- GaMn3N [Pm-3m], FM state: PBEsol net magnetization 0.59 μB/atom
- CoFeMn2 [Immm], (001) plane strained biaxially by +0.8%: MEAM (force field) V/N 11.9 Å³/atom
- HfSi3O8 [Fmm2]: PBE average electron effective mass 0.99 m0
- Al7P3As2Sb2 [R3m], -1.5% biaxial strain in the (0001) plane: GFN1-xTB (tight binding) V/N 22.0 Å³/atom
- ZnMg5O6 [C2/m]: PBEsol+U average electron effective mass 0.33 m0
- AlScO3 [Pm-3m]: MACE-MPA-0 (machine-learned potential) lowest optical-branch frequency at the BZ center (negative for an imaginary mode) -249.2 1/cm
- In5PSb4 [R3m], +4.5% shear strain between [0001] and [1-100]: PBE (remark: doubtful) density of states within about 0.2 eV of the Fermi energy 0.048 states/eV per atom
- Zn2Ni5Fe3 [P4/mmm]: PBE V/N 11.6 Å³/atom
- rhombohedral graphite (C) [R-3m]: r²SCAN+rVV10 V/N 8.7 Å³/atom [observed: volume 8.74 Å³/atom (diffraction)]
- AlGaCo [F-43m]: PBEsol bulk elastic modulus 130 GPa
- Ni3Co3FeHf [P4mm]: PBE net magnetization 0.98 μB/atom
- V2NPO [P2/m]: PBEsol cell length a 5.198 Å, cell parameter along the b axis 2.546 Å, c lattice constant 6.000 Å, density 3.737 g cm⁻³, average nearest-neighbor distance 2.024 Å, cell angle beta (conventional cell) 114.3 °
- Cs2LiGaCl6 [P4/mmm]: SevenNet-l3i5 (machine-learned potential) bulk elastic modulus 15 GPa
- Ru2ZrPb3O9 [Cmmm]: HSE06 theoretical band gap 0.00 eV
- rhombohedral GeSe: PW91 V/N 23.5 Å³/atom [observed: GeSe (Pnma): volume 22.57 Å³/atom (diffraction)]
- TaVN2 [P3m1], -2% biaxial strain in the (0001) plane: LDA density of states within about 0.2 eV of the Fermi energy 0.376 states/eV per atom, avg. Fermi velocity vF 2.414 10⁵ m/s